Within hybrid DFT (HSE06), the ordered Mg₀.₇₅Zn₀.₂₅O(1 1 1) surface [P4/mmm, #123] (top layer a half layer of ZnO, then MgO, from the bulk band edges) is found to have a VBM depth below vacuum of 5.59 eV.
Within hybrid DFT (HSE06), the (010) surface of Ca3AlN3 [P21/c] (ending in 2 Ca over Ca, from the bulk band edges) is found to have a VBM depth below vacuum of 3.48 eV.
the BaNiF₆(011̄2) surface [R3̄m, #166] (top layer F, then 2 F, from the bulk band edges) was studied in hybrid DFT (HSE06), where its VBM depth below vacuum equals 10.49 eV.
the HgCdSeS(011̄8) surface [R3m, #160] (top layer HgCdSeS, then HgCdSeS, from the bulk band edges) was studied in hybrid DFT (HSE06), where its VBM depth below vacuum equals 5.82 eV.
Within hybrid DFT (HSE06), the Ba₂MgAl₂As₄(1 0 0) surface [C2/m, #12] (top layer As, then Al, from the bulk band edges) is found to have a VBM depth below vacuum of 4.39 eV.
the TlSnPS₄(1 1 0) surface [Pna2₁, #33] (top layer Tl, then S, from the bulk band edges) was studied in r²SCAN+rVV10, where its VBM depth below vacuum equals 5.12 eV.
The (010) surface of C14H28Cu2O20 [P-1] (ending in HO (out of H2O) over H (out of H2O) and H, from the bulk band edges) was studied in hybrid DFT (HSE06), where its VBM depth below vacuum equals 6.22 eV.
Within r²SCAN+U, the V₂O₃(0 1 1) surface [Iba2, #45] (top layer O, then VO, O and 2 V, from the bulk band edges) is found to have a VBM depth below vacuum of 4.26 eV.
The (100) surface of Rh2O3(II)-type Fe2O3 [Pbcn] (ending in O over Fe, from the bulk band edges) was studied in r²SCAN+U, where its VBM depth below vacuum equals 6.11 eV. In the lab, Fe2O3 (hematite (alpha, corundum type), R-3c) shows an ionisation energy of 6.6 eV (film, photoelectron spectroscopy).
Within r²SCAN+rVV10, the AgCuIn₂Te₄(0 0 1) surface [I4̄, #82] (top layer a half layer of Te, then CuIn, from the bulk band edges) is found to have a VBM depth below vacuum of 4.59 eV.
Within hybrid DFT (HSE06), the K₃HoV₂O₈(0001) surface [P3̄m1, #164] (top layer a half layer of K, then O, from the bulk band edges) (remark: 4f levels left out) is found to have a VBM depth below vacuum of 7.14 eV.
Within r²SCAN+rVV10, the antifluorite K₂PtBr₆(3 3 1) surface (top layer 2 Br (out of KBr₃), then KBr (out of KBr₃) and Pt, from the bulk band edges) is found to have a VBM depth below vacuum of 6.78 eV.